A neutral O vacancy (next to 2 Ti) in BaTiO3 [Pm] (30-atom cell) was studied in GGA-PBEsol (remark: doubtful: the moment doesn't fit the electron count, so bands are partly filled on this k-mesh), where its cell spin magnetic moment equals 1.359 Bohr magnetons and its maximum local spin moment equals 0.161 Bohr magnetons.
Within DFT-LDA, Mg3SSeTe [P3m1] is found to have a theoretical energy band gap of 1.22 eV.
The (11$\bar{2}$0) surface of vanadium nitride (VN) [P6$_3$mc, no. 186] (film thickness 8.9 Å) was studied in GGA-PBEsol, where its vacuum work function equals 3.98 eV. In the lab, VN (Fm-3m) shows a work function of 3.56 eV.
Within HSE, the (11-20) surface of wurtzite MgTe [P63mc] (9.2 Å film) is found to have a conduction band minimum below the vacuum level of 2.95 eV.
ordered In$_{0.25}$Ga$_{0.25}$Al$_{0.5}$N [Cm, no. 8] was studied in GGA-PBEsol, where its atomic volume equals 11.9 Å3/atom.
The (110) surface of alpha-CsCl [Pm-3m] (8.4 Å film) was studied in r²SCAN, where its conduction band minimum below the vacuum level equals 0.59 eV.
rock-salt hafnium carbide was studied in r²SCAN, where its unit-cell parameter a equals 4.640 Å, its D$_{calc}$ equals 12.66 g/cm3, its mean nearest-neighbor separation equals 2.320 Å and its average distance between Hf and its 6 nearest neighbours equals 2.320 Å. In the lab, it shows a = 4.64 Å (powder, X-ray diffraction) and a density of 12.3 g/cm³ (fcc).
TiPtSi$_2$ [Pmn2$_1$, no. 31] was studied in GGA-PBE, where its unit-cell parameter a equals 4.045 Å, its unit-cell parameter b equals 5.655 Å, its lattice parameter c equals 5.112 Å, its D$_{calc}$ equals 8.495 g/cm3, its mean nearest-neighbor separation equals 2.564 Å and its minimum nearest-neighbour distance equals 2.541 Å.
the (11$\bar{2}$0) ScVC$_2$ surface [R$\bar{3}$m, no. 166] (film thickness 7.7 Å) was studied in GGA-PBE, where its vacuum work function equals 3.83 eV.
Within r²SCAN, the (001) η-AuSn$_4$ surface [Ccce, no. 68] (film thickness 9.7 Å) is found to have a vacuum work function of 4.47 eV.
Within PET-OMAD-S (machine-learned potential), Sb substituting for Sn in SnSi5C6 [P3m1] (1 in 4) is found to have a substitution energy of 0.31 eV.
ordered In$_{0.25}$Ga$_{0.25}$Al$_{0.5}$As$_{0.25}$Sb$_{0.75}$ [Pm, no. 6] was studied in GGA-PBEsol, where its atomic volume equals 28.6 Å3/atom.